Simulation summary

At the MS0 level, Ca2OsO6 (P-3) shows a calculated band-gap energy of 1.16 eV.
According to DFT (PBEsol), In$_{2}$Al$_{2}$AsP$_{3}$ (P3m1) has a calculated band-gap energy of 0.98 eV.
According to DFT (PBEsol), KLiSO4 (F-43m) has a calculated band-gap energy of 4.89 eV.
According to r²SCAN+SOC, Sc$_{2}$ZrPdPt$_{2}$ (C2/c) has a calculated band-gap energy of 0.00 eV.
At the HSE06 hybrid DFT level, CdZn2S2Se (I-4m2) shows a calculated band-gap energy of 2.45 eV.
According to vdW-DF-cx, Li5TaO5 (C2/m) has a calculated band-gap energy of 3.73 eV.
At the HSE06 hybrid DFT level, copper aluminum ditelluride (I-42d) ((100) biaxial strain, ε$_{∥}$ = +3%, ε$_{⊥}$ = 0) shows a calculated band-gap energy of 1.94 eV. As measured, unstrained CuAlTe2 (I-42d) has a band gap of 2.06 eV (approximate).
According to HSE06 hybrid DFT, CdAl$_{5}$ (P-1) has a calculated band-gap energy of 0.00 eV.
At the HSE06 hybrid DFT level, GaAl$_{6}$BN$_{8}$ (P-4m2) ((001) biaxial strain, ε$_{∥}$ = +2%, ε$_{⊥}$ = 0) shows a calculated band-gap energy of 4.33 eV.
At the HSE06 hybrid DFT level, BaScCuSe$_{3}$ (Cmcm) shows a calculated band-gap energy of 1.46 eV.
According to HSE06 hybrid DFT, HfTiNbCu (P4mm) has a calculated band-gap energy of 0.00 eV.
According to TASK, strontium telluride (P6$_{3}$/mmc) (under 3 GPa) has a calculated band-gap energy of 3.05 eV. Experimentally, SrTe (Fm-3m) at ambient pressure has a smallest direct gap of 3.6 eV (optical spectroscopy).
At the HSE12 level, P2Te2SeS (P-1) shows a calculated band-gap energy of 1.08 eV.
At the evGW0@PBEsol level, LiMgZrAu (F-43m) shows a calculated band-gap energy of 0.63 eV.
At the PBEsol0 level, zinc germanium nitride (R3m) shows a calculated band-gap energy of 1.19 eV. Experiment gives ZnGeN2 (Pna21) a band gap of 3.2 eV.
According to TASK, MgBeHg$_{2}$S$_{4}$ (I-42m) has a calculated band-gap energy of 2.18 eV.
At the HSE06 hybrid DFT level, PbTiO3 (P21/m) shows a calculated band-gap energy of 4.19 eV.
At the HSE03 level, Ti4Ta4SiGe3 (Amm2) shows a calculated band-gap energy of 0.00 eV.
According to TASK, ordered Ga$_{0.25}$Al$_{0.75}$Sb (P-4m2) has a calculated band-gap energy of 1.67 eV.
According to HSE06 hybrid DFT, Pb$_{3}$Zn$_{3}$Te$_{5}$Se (Cm) has a calculated band-gap energy of 0.88 eV.
According to evGW0@r²SCAN, InPS$_{4}$ (I222) has a calculated band-gap energy of 3.94 eV. When InPS4 (I-4) is measured, the band gap is 3.44 eV.
At the evGW@r²SCAN level, ordered Ge$_{0.2}$Si$_{0.8}$ (I-4m2) (under 1 GPa) shows a calculated band-gap energy of 1.12 eV. In the lab, Ge0.2Si0.8 (alloy, amorphous) shows an optical gap of 1.62 eV (film, hydrogenated (a-Si1-xGex:H), glow discharge).
At the B1WC level, Mg3InAlS6 (R3m) shows a calculated band-gap energy of 1.54 eV.
At the PBEsol+D3(BJ) level, AgSnF6 (P-1) shows a calculated band-gap energy of 0.00 eV.
According to HSE12s, BaMg$_{2}$Ag$_{4}$ (I4/mmm) has a calculated band-gap energy of 0.00 eV.
At the HSE06+D3(BJ) level, ZrTi$_{2}$S$_{5}$Se (P3m1) shows a calculated band-gap energy of 0.20 eV.
According to HSE06 hybrid DFT, AgMnInS3 (P1) (+2% biaxial strain in the (001) plane, other dimensions held) has a calculated band-gap energy of 1.64 eV.
At the DD-PBE0 level, Mg2Zn2Se3Te (Cm) shows a calculated band-gap energy of 2.22 eV.
At the LC-ωPBE level, CoAs2 (P21/c) (-0.5% uniaxial strain along [010]) shows a calculated band-gap energy of 3.89 eV. In experiments on unstrained CoAs2 (P21/c), the band gap is 0.35 eV (thermal gap, approximate).
According to r2SCAN meta-GGA, YV$_{2}$Sn$_{2}$ (I4/mmm) (cell parameters taken from YV$_{2}$Ge$_{2}$) has a calculated band-gap energy of 0.00 eV.
At the r²SCAN0 level, delafossite ScCuO$_{2}$ (R-3m) ((11-20) in-plane biaxial strain of +0.5%) shows a calculated band-gap energy of 4.61 eV. In experiments on unstrained ScCuO2 (3-layer polytype, R-3m), the optical gap is 3.88 eV (powder, UV-vis absorption spectra).
According to r²SCANh, GeSH$_{2}$ (Cm) has a calculated band-gap energy of 2.94 eV.